Simulation summary

crystal	symmetry	case	method	remark	result	observed
Hg3PbS2Se2	Cmm2	-	DFT (PBEsol)	-	formation energy -0.22 eV per atom	-
rhombohedral Sn4SO7	#146	-	DFT (PBEsol)	-	volume 12.1 Å³ per atom	-
trigonal Hf2ZrSn2Se10	#164	-	PET-MAD-S 1.6+D3(BJ) (machine-learned potential)	-	elastic constant C44 8.75 GPa; Poisson's ratio (Hill average) 0.252	-
orthorhombic Cr5Ni	#65	-	PET-OMat-S (machine-learned potential)	-	bulk modulus 164 GPa	-
triclinic C4H4N2O3	#2	-	HSE06+D3	-	lattice constant a 4.577 Å; lattice constant b 7.010 Å; lattice constant c 7.334 Å; density 1.833 g/cm³; mean distance to the nearest neighbour 1.119 Å; shortest distance from N to its first shell of neighbours 1.030 Å	a = 4.62, b = 7.049, c = 7.345 Å (single crystal, 150 K, single-crystal X-ray diffraction, on the paper's own axes)
tetragonal Na2NiH4	#139	-	optB86b-vdW	-	density of states within about 0.2 eV of the Fermi level 0.141 states/eV per atom	-
rhombohedral InSbSeTe2	#166	0% unlike-species pairs, R-3m ordering	rev-vdW-DF2	doubtful	density of states within about 0.4 eV of the Fermi level 0.363 states/eV per atom	-
tetragonal CrAg3Te4	#111	-	r2SCAN meta-GGA	-	volume 28.7 Å³ per atom	-
post-aragonite CaCO3	Pmmn	at 2 GPa	r2SCAN meta-GGA	doubtful	hole mass (harmonic mean over directions) 1.404 m_e	-
rhombohedral GaBPAs	#160	-	DFT (PBEsol)	-	calculated band gap 0.56 eV	-
rhombohedral Ca3NiO4	#167	-	HSE06+BSE	-	binding energy of the lowest direct exciton 2.807 eV	-
Sn4SSe3	P4/mmm	-	PET-OMAD-S (machine-learned potential)	-	volume 25.7 Å³ per atom	-
tetragonal TiNbCo2Si4	#115	-	r2SCAN meta-GGA	-	calculated band gap 0.00 eV	-
orthorhombic TaSbO5	#26	-	TPSS	-	electron effective mass 0.51 electron masses	-
hexagonal hafnium mononitride	#189	+3% biaxial strain parallel to (0001), zero out-of-plane strain	r2SCAN meta-GGA	-	mean distance to the nearest neighbour 2.234 Å; shortest distance from Hf to its first shell of neighbours 2.216 Å; longest distance from Hf to its first shell of neighbours 2.270 Å	-
orthorhombic TaMnIr2	#47	at p = 4 GPa	DFT (PBEsol)	not the ground state	lattice constant a 3.745 Å; lattice constant b 3.855 Å; lattice constant c 3.868 Å; density 18.45 g/cm³; mean distance to the nearest neighbour 2.687 Å; shortest distance from Mn to its first shell of neighbours 2.687 Å	-
monoclinic NbW2S5Te	#8	ε_biax = -1% in the (010) plane	rev-vdW-DF2	-	calculated band gap 0.00 eV	-
cubic IrSn2	#225	-	HLE17	-	density of states within about 0.2 eV of the Fermi level 0.405 states/eV per atom; mean Fermi velocity 8.062 10⁵ m/s	-
monoclinic sulphur	#15	shear strain of +3% between the [010] and [001] directions	DFT-LDA	-	hole mass (harmonic mean over directions) 0.305 m_e; energy relative to the unstrained cell 0.983 meV/atom; shear stress 0.484 GPa	-
rhombohedral Sc3Fe2Mn6Ni	#166	-	DFT (PBEsol)	-	formation energy -0.13 eV per atom	-
Sr2PdCoSi2	P-4m2	-	DFT (PBEsol)	without LO-TO splitting	highest zone-center phonon 373 cm⁻¹	-
tetragonal Sn3Pb5O8	#107	-	SevenNet-l3i5 (machine-learned potential)	without LO-TO splitting	highest zone-center phonon 444 cm⁻¹	-
Ti2SSe3	-	atomically thin sheet	r2SCAN meta-GGA	-	mean distance to the nearest neighbour 2.486 Å; height between the outermost atoms 3.087 Å; lattice constant a 3.523 Å; lattice constant b 6.103 Å; mean distance from the Ti site to its 6 nearest neighbours 2.523 Å	-
monoclinic HfTiVSe6	#8	+3% [010] uniaxial strain	r2SCAN+D3(BJ)	-	density of states within about 0.2 eV of the Fermi level 0.361 states/eV per atom; spin polarisation near the Fermi level 60.92 %; largest spin moment on one atom 1.483 μB; energy relative to the unstrained cell 5.273 meV/atom; uniaxial stress, positive in tension 2.452 GPa	-